Computed values

[DFT-PBEsol] Sb2O3 [Fdd2]: volume per atom = 23.6 Å3/atom [observed: Sb2O3 (Fd-3m): volume = 17.10 Å³/atom (diffraction)]
[DFT-PBEsol] Cs2MgPbSe4 [I-42m]: volume per atom = 32.4 Å3/atom
[PET-OMat-S (machine-learned potential)] W2ZnSi3 [P4mm]: volume per atom = 14.1 Å3/atom
[DFT-HSE06] Cs2OsZnC6N6 [Fm-3m]: volume per atom = 19.0 Å3/atom
[N12] LaAuS2 [Pmma]: volume per atom = 24.5 Å3/atom
[DFT (LDA)] Zr3IrAu2Zn3 [P-62m]: volume per atom = 16.7 Å3/atom
[DFT (LDA)] AgCuZnSiTeSe3 [P1]: volume per atom = 22.9 Å3/atom
[revTPSS] YScIn6 [P4/mmm]: volume per atom = 23.2 Å3/atom
[DFT-PBEsol] Li10N3Br [P-6m2]: volume per atom = 12.8 Å3/atom
[r2SCAN+D3(BJ)-ATM] Y2TaNbSi2 [P-4m2]: volume per atom = 20.5 Å3/atom
[DFT-PBEsol] V2Ru [C2/m]: volume per atom = 13.0 Å3/atom
[BEEF-vdW] Rb2SeBr4I2 [C2/m]: volume per atom = 39.9 Å3/atom